First-principles data

wurtzite InN in P63mc, (11-20) surface, 5.3 Å film by PET-OMat-S (machine-learned potential) -> surface energy 1.30 J/m²
tetragonal BaFe2As2 in I4/mmm, (101) surface, 3.7 Å film by DFT-PBEsol -> density of states within about 0.2 eV of the Fermi level 0.756 states/eV per atom, spin polarisation near the Fermi level -50.13 %, largest spin moment on one atom 2.127 μB
ordered Zr<sub>0.5</sub>Ti<sub>0.5</sub>Si<sub>2</sub> in Amm2, #38 by PET-OMAD-S (machine-learned potential) -> energy of formation -0.71 eV per atom
ordered In<sub>0.75</sub>Ga<sub>0.25</sub>Se in Cm, #8, freestanding sheet, 2L by PBE+D3(BJ) (remark: doubtful) -> ionization potential 5.69 eV
InAlS<sub>3</sub> in Cm, #8, freestanding sheet, 3L by hybrid DFT (HSE06) (remark: doubtful) -> electron affinity 5.21 eV
SrPb in Cmcm, (010) surface, 18.3 Å film by DFT-PBEsol -> density of states within about 0.2 eV of the Fermi level 0.423 states/eV per atom
AlB2-type HfB2 in P6/mmm, neutral H interstitial, 24-atom cell, Hf-rich by DFT-PBEsol -> defect formation energy 1.62 eV
In4AlAsP4 in Cm, neutral Al-on-P antisite (site 1 of 4), 30-atom cell, from the pure elements by SevenNet-l3i5 (machine-learned potential) -> defect formation energy 2.31 eV
Al<sub>3</sub>As<sub>2</sub>Sb in P3m1, #156 by DFT (r2SCAN) -> lattice constant a 4.131 Å, lattice constant c 10.14 Å, density 3.905 g/cm³, mean distance to the nearest neighbour 2.492 Å, shortest distance between two atoms 2.461 Å
WSSe in Cm, #8 by r2SCAN+D3(BJ) -> hole mass (harmonic mean over directions) 0.741 m_e
ordered ZnSi<sub>0.5</sub>Ge<sub>0.5</sub>P<sub>2</sub> in I-4, #82 by DFT (r2SCAN) -> mean electron mass 0.48 electron masses
ordered Ga<sub>0.6</sub>Al<sub>0.4</sub>P<sub>0.4</sub>As<sub>0.6</sub> in R3m, #160, (11-20) facet, 4.0 Å slab by SCAN (remark: doubtful: it includes the strain energy of another functional's geometry) -> surface energy 0.66 J/m²
ordered Ge<sub>0.5</sub>Si<sub>0.5</sub>O<sub>2</sub> in C222<sub>1</sub>, #20, (110) facet, 5.0 Å slab by DFT-PBE -> ionization potential 8.52 eV
Si2SeS3 in C2 by DFT-PBE -> density 2.642 g/cm³, mean distance to the nearest neighbour 2.179 Å, lattice constant a 10.42 Å, lattice constant b 5.673 Å, lattice constant c 5.801 Å, β of the conventional cell 122.1 °
HfN in P6<sub>3</sub>/mmc, #194, (10-10) facet, 10.9 Å slab by DFT-PBE -> surface energy 2.10 J/m²
K3NbO8 in I-42m, N substituting for O (3-fold site), 1 in 16 by DFT-PBEsol -> substitution energy 2.69 eV
ordered MgAl<sub>0.25</sub>In<sub>0.75</sub>PO<sub>5</sub> in P1, #1 by DFT-PBEsol -> energy of formation -2.36 eV per atom
FePt2Ni4 in R-3m by EAM (force field) (remark: without LO-TO splitting) -> top optical phonon 304 cm⁻¹
BiSbSe<sub>3</sub> in R3m, #160, freestanding sheet, 3L by hybrid DFT (HSE06) -> theoretical band gap 0.55 eV
SnSi<sub>5</sub> in P3m1, #156, (11-20) facet, 5.9 Å thick hydrogen-passivated film by SCAN -> ionization potential 5.03 eV
CoAs<sub>2</sub> in P2<sub>1</sub>/c, #14, (010) facet, 5.8 Å slab by DFT-PBEsol -> mean distance to the nearest neighbour 2.266 Å, distance between the film's outermost nuclei 4.438 Å, shortest distance between two atoms 2.239 Å
B2 MgAu in Pm-3m by DFT (r2SCAN) -> volume 17.5 Å³ per atom [observed: volume 17.48 Å³/atom (diffraction)]
Ti<sub>3</sub>Cr<sub>2</sub>N<sub>5</sub> in C2/m, #12, (100) facet, 8.5 Å slab by DFT-PBEsol -> density of states within about 0.2 eV of the Fermi level 0.422 states/eV per atom, spin polarisation near the Fermi level -8.38 %, largest spin moment on one atom 1.663 μB
PdPb2 in I4/mcm, (101) surface, 4.5 Å film by DFT-PBE -> work function 4.02 eV
SrPbBr<sub>2</sub>I<sub>2</sub> in C2/m, #12, freestanding sheet, thickness 1 layer by PBE+D3(BJ) -> cleavage energy 0.16 J/m²
ordered Sc<sub>0.5</sub>In<sub>0.5</sub>N in C2/m, #12, neutral point defect V<sub>Sc</sub>, supercell size: 32 atoms by DFT-PBEsol -> mean outward shift of the defect site's first shell of neighbours 0.185 Å, largest shift of a host atom 0.215 Å
ordered Ge<sub>0.75</sub>Si<sub>0.25</sub>O<sub>2</sub> in Cmmm, #65, point defect N<sub>O</sub> (site 3 of 3), on 1 of 16 sublattice sites by vdW-DF-cx (remark: doubtful) -> theoretical widest gap near the Fermi level 1.095 eV
Ga<sub>5</sub>Al<sub>2</sub>Sb<sub>7</sub> in Imm2, #44, point defect In<sub>Ga</sub> (site 1 of 3), on 1 of 10 sublattice sites by DFT (r2SCAN) -> substitution energy 0.04 eV
K6SO5 in P31m by SevenNet-l3i5 (machine-learned potential) -> energy of formation -1.05 eV per atom
ordered Sc<sub>0.5</sub>Al<sub>0.5</sub>N in R3m, #160, point defect C<sub>N</sub> (next to 3 Al and 1 Sc), on 1 of 14 sublattice sites by DFT-PBE -> theoretical widest gap near the Fermi level 1.545 eV, theoretical gap between filled and empty levels 1.076 eV
BeCdSSe in R3m, #160, (11-20) facet, 3.9 Å slab by DFT-PBEsol -> surface energy 0.32 J/m²
GdFeO3-type BaZrS<sub>3</sub>, (100) facet, 3.5 Å slab by DFT-PBEsol -> surface energy 0.91 J/m²